Simulation summary

| formula | symmetry | system | experimental value | method | remark | result |
|---|---|---|---|---|---|---|
| Mg$_6$Zn$_2$BN | #123 | neutral B-site vacancy (V$_\text{B}$), calculated in a cell of 40 atoms | - | DFT-PBE | - | density of states within about 0.4 eV of the Fermi level 0.355 states/eV per atom |
| NiSc | #123 | Pt incorporated on the Ni sublattice (Pt$_\text{Ni}$), 25% Pt doping, +3% biaxial strain in the (001) plane | - | rev-vdW-DF2 | - | density of states within about 0.4 eV of the Fermi level 0.702 states/eV per atom |
| Ag$_3$Zn$_3$Sn$_2$ | #6 | Al incorporated on the Zn sublattice (Al$_\text{Zn}$) (site 1 of 3), -0.5% biaxial strain in the (010) plane (indexed on the ordered cell), 16.7% Al doping | - | WC | - | density of states within about 0.4 eV of the Fermi level 0.292 states/eV per atom |
| Zr3Sn | Fm-3m | - | - | r2SCAN+SOC | - | density of states within about 0.4 eV of the Fermi level 1.130 states/eV per atom |
| Cs₂TiPCl | P-6m2 | As-on-P substitution (AsP), 1 in 7 | - | DFT-PBEsol | - | density of states within about 0.4 eV of the Fermi level 0.562 states/eV per atom; spin polarisation near the Fermi level 68.95 %; net spin moment of the cell 13.29 μB; largest spin moment on one atom 1.080 μB |
| LiGa | #227 | neutral Ga-site vacancy (V$_\text{Ga}$), calculated in a cell of 32 atoms | - | DFT-r2SCAN | - | density of states within about 0.4 eV of the Fermi level 0.150 states/eV per atom |
| SnGe3 | P-4m2 | neutral Li interstitial, 32-atom cell | - | DFT-PBE | - | density of states within about 0.4 eV of the Fermi level 0.127 states/eV per atom |
| A15 Nb$_3$Ge | - | - | - | PW91 | doubtful | density of states within about 0.4 eV of the Fermi level 1.025 states/eV per atom |
| HfZrCN | #160 | Pb incorporated on the Zr sublattice (Pb$_\text{Zr}$), with 12.5% lead | - | DFT-PBE | - | density of states within about 0.4 eV of the Fermi level 0.248 states/eV per atom |
| CuMnO2 | C2/m | - | ordered moment 3.03 μB (for Mn, 4 K, neutron powder diffraction) | DFT (LDA) | not the ground state | density of states within about 0.4 eV of the Fermi level 0.292 states/eV per atom; spin polarisation near the Fermi level 17.41 %; largest spin moment on one atom 3.590 μB |
| δ3-MoN | - | O incorporated on the N sublattice (O$_\text{N}$) (site 2 of 2), with 12.5% oxygen | - | revPBE | - | density of states within about 0.4 eV of the Fermi level 0.391 states/eV per atom |
| MgCu2-type ZrW$_2$ | - | neutral Zr-site vacancy (V$_\text{Zr}$), calculated in a cell of 24 atoms | - | BLYP | - | density of states within about 0.4 eV of the Fermi level 0.761 states/eV per atom |
| AlB$_2$N$_2$P | #44 | - | - | revTPSS | - | density of states within about 0.4 eV of the Fermi level 0.176 states/eV per atom |
| Au$_2$BrI | #38 | Te incorporated on the Br sublattice (Te$_\text{Br}$), sublattice concentration 1/8 | - | PBE+D3(BJ) | - | density of states within about 0.4 eV of the Fermi level 0.256 states/eV per atom |
| ScFeGe | #157 | - | ScFeGe (P-62m): ordered moment 0.53 μB (for Fe, at 4 K, by neutron diffraction, on a single crystal) | DFT-PBE | - | density of states within about 0.4 eV of the Fermi level 0.944 states/eV per atom; spin polarisation near the Fermi level -43.86 %; largest spin moment on one atom 1.978 μB |
| Ti$_2$MoNi | #225 | neutral Ti antisite on the Mo site (Ti$_\text{Mo}$), calculated in a cell of 32 atoms | - | DFT-PBEsol | - | density of states within about 0.4 eV of the Fermi level 0.784 states/eV per atom |